First-principles data

| Crystal | Space group | Case | observed | Method | Remark | Result |
|---|---|---|---|---|---|---|
| CaF2-type CoSi$_2$ | - | - | formation enthalpy -24.6 kcal/mol, or -0.356 eV/atom (298 K) | DFT-r2SCAN | - | enthalpy of formation -0.4 eV per atom |
| MgZn$_5$S$_4$Se$_2$ | P3m1, trigonal | -2% equibiaxial strain in (0001) | - | DFT-HSE06 | - | calculated minimum vertical band gap 2.771 eV |
| Cs3RbSe2 | P-4m2 | - | - | PET-OMAD-S (machine-learned potential) | without LO-TO splitting | maximum zone-center phonon frequency (no LO-TO splitting) 104 cm⁻¹ |
| SnHgS$_2$ | R3m, rhombohedral | - | - | DFT-HSE06 | - | enthalpy of formation -0.2 eV per atom |
| Cd$_4$MgZnSe$_5$Te | Cm, monoclinic | -3% biaxial strain in (001), no Poisson relaxation | - | DFT-r2SCAN | - | E$_{strained}$ − E$_{unstrained}$ 18.77 meV/atom; mean biaxial stress (tension positive) -3.756 GPa |
| HfTiSe$_2$Te$_2$ | P3m1, trigonal | -2% equibiaxial strain in (0001) | - | rVV10 | without LO-TO splitting | maximum zone-center phonon frequency (no LO-TO splitting) 278 cm⁻¹ |
| PtS | P4$_2$/mmc, tetragonal | uniaxial strain ∥ [100]: -1% | unstrained PtS (P42/mmc): volume 18.36 Å³/atom (diffraction) | rVV10 | - | average volume per atom 19 Å3/atom |
| Hf2Sn | P63/mmc | - | - | DFT-r2SCAN | - | 300 K lattice-scattering resistivity in the basal plane 54.82 μΩ-cm; c-axis electron-phonon resistivity at 300 K 20.90 μΩ-cm; electron-phonon interaction constant lambda 0.174; electron mean free path at 300 K 11.64 nm |
| rock salt YN | Fm$\bar{3}$m, cubic | +1% equibiaxial strain in (001) | - | HISS | without LO-TO splitting | maximum zone-center phonon frequency (no LO-TO splitting) 267 cm⁻¹ |
| GaAl$_3$N$_2$P$_2$ | P3m1, trigonal | - | - | DFT-r2SCAN | - | lowest zone-centre optic mode frequency (negative when imaginary) 84.96 cm⁻¹ |
| In$_4$Ga$_3$P$_3$As$_4$ | R3m, rhombohedral | - | - | GAM | - | calculated VBM–CBM gap 0.0 eV |
| Ba$_2$CaAl | P4/mmm, tetragonal | - | - | r2SCAN+SOC | - | average volume per atom 45 Å3/atom |